DFT (PBE) gives ordered In0.5Al0.5P0.5As0.5 in P3m1, #156 a calculated energy band gap of 0.63 eV.

HSE06@PBE predicts that Na4H3F in P4/mmm, #123 has a calculated energy band gap of 5.01 eV.

Experiment gives In0.5Al0.5P (zincblende random alloy, F-43m) a smallest direct gap of 2.6 eV (film, low-temperature optical absorption). HSE06 hybrid DFT predicts that the (11-20) facet of ordered In0.5Al0.5P in P3m1, #156 (8.0 Å slab) has a calculated energy band gap of 2.46 eV.

DFT (PBE) gives the (110) facet of NiCoSi in F-43m, #216 (3.8 Å slab) a calculated energy band gap of 0.00 eV.

PBE+D3(BJ) predicts that a two-dimensional structure of ordered Hf0.5Ti0.5SSe in Pm, #6 (1L) (remark: doubtful: the gap is so narrow that the bands may be crossed or inverted) has a calculated energy band gap of 0.02 eV.

In the lab, CrB2 (P6/mmm) shows a band gap of 0 eV (a metal, no gap). RPBE predicts that AlB2-type CrB2 in P6/mmm has a calculated energy band gap of 0.00 eV.

Experimentally, GeS0.25Se0.75 (alloy, Pnma) has a band gap of 1.27 eV (nanostructure, diffuse reflectance). HSE06@PBE gives a sheet of Ge4SSe3 in Pmc21 (1 layer) a calculated energy band gap of 1.66 eV.

r2SCAN meta-GGA predicts that ordered CdS0.2Se0.8 in Imm2, #44 has a calculated energy band gap of 1.09 eV.